{"formula": "WTiRu6", "sg": "P-6m2, hexagonal", "xc": "HSE06 hybrid DFT", "electronic density of states near the Fermi level (within about 0.2 eV) [states/eV per atom]": 0.866}
{"formula": "NaRhF6", "sg": "R-3, rhombohedral", "case": "-1.6% (0001) biaxial strain", "xc": "r2SCAN meta-GGA", "net magnetization [μ_B/atom]": 0.2}
{"formula": "CdAlAsSe", "sg": "R3m, rhombohedral", "xc": "DFT (PBEsol)", "remark": "doubtful", "static k value": 12}
{"formula": "TiSn", "sg": "P6_3/mmc, hexagonal", "xc": "rVV10", "remark": "without LO-TO splitting", "top zone-centre optical mode [1/cm]": 247}
{"formula": "LiCuZnSnS2Se2", "sg": "P1", "xc": "DFT (PBEsol)", "ΔEf [eV atom⁻¹]": -0.6}
{"formula": "SnI2", "sg": "P3m1, trigonal", "case": "[0001]–[1-100] shear strain: +2.25%", "observed": "SnI2 (C2/m): optical gap = 2.57 eV (the direct exciton band, at 13 K, by polarised reflectivity, on a single crystal)", "xc": "HSE06 hybrid DFT", "computed Eg [eV]": 2.3}
{"formula": "RuGa2", "sg": "Fddd", "xc": "MS1", "computed Eg^dir [eV]": 1.166}
{"formula": "Sn4Te4SeS", "sg": "P2/m, monoclinic", "xc": "DFT-LDA", "remark": "doubtful: it includes the strain energy of another functional's geometry", "energy relative to the composition-weighted average of Sn2Te2Se and Sn2Te2S in their R-3m forms [meV/atom]": 2.266}
{"formula": "CaLa", "sg": "P-3m1, trigonal", "xc": "WC", "electronic density of states near the Fermi level (within about 0.2 eV) [states/eV per atom]": 1.567, "avg. Fermi velocity vF [10⁵ m/s]": 2.246}
{"formula": "InGaZnO4", "sg": "R3m", "case": "-3% uniaxial strain along [11-20]", "xc": "DFT (PBEsol)", "volume [Å^3/atom]": 12}
{"formula": "ZnAlSbS", "sg": "R3m, rhombohedral", "xc": "PET-OMAD-S (machine-learned potential)", "elastic tensor component C44 [GPa]": 26.59, "isotropic Poisson ratio (VRH)": 0.288, "longitudinal sound velocity vl (polycrystalline) [km/s]": 4.651, "isotropic aggregate VS [km/s]": 2.539, "Debye characteristic temperature from elastic data [K]": 291.4}
{"formula": "rhombohedral BN", "case": "ε_[11-20] = +2%, uniaxial", "observed": "unstrained BN (hexagonal, P63/mmc): thermal conductivity = 3 W/(m K) (along c, approximate value)", "xc": "rev-vdW-DF2", "remark": "doubtful: two programs disagree under rev-vdW-DF2", "lattice thermal conductivity in the c direction at 300 K [W/m·K]": 9.581}
{"formula": "BaCu2Se2", "sg": "P-3m1", "case": "on the lattice of SrCu2Se2", "observed": "unstrained BaCu2Se2 (Pnma): band gap = 1.8 eV (powder, 295 K, diffuse reflectance)", "xc": "HSE06 hybrid DFT", "computed Eg^dir [eV]": 1.974}
{"formula": "gupeiite (Fe3Si)", "xc": "HSE06 hybrid DFT", "remark": "doubtful: the run may have ended in a false, metastable or unconverged electronic or spin state; without LO-TO splitting", "top zone-centre optical mode [1/cm]": 339}
{"formula": "Pd4Ni", "sg": "I4/mmm, tetragonal", "case": "ε_[110] = +2%, uniaxial", "xc": "r2SCAN-L", "net magnetization [μ_B/atom]": 0.4}
{"formula": "K2CdGeSe4", "sg": "I-4, tetragonal", "xc": "r2SCAN meta-GGA", "remark": "without LO-TO splitting", "top zone-centre optical mode [1/cm]": 273}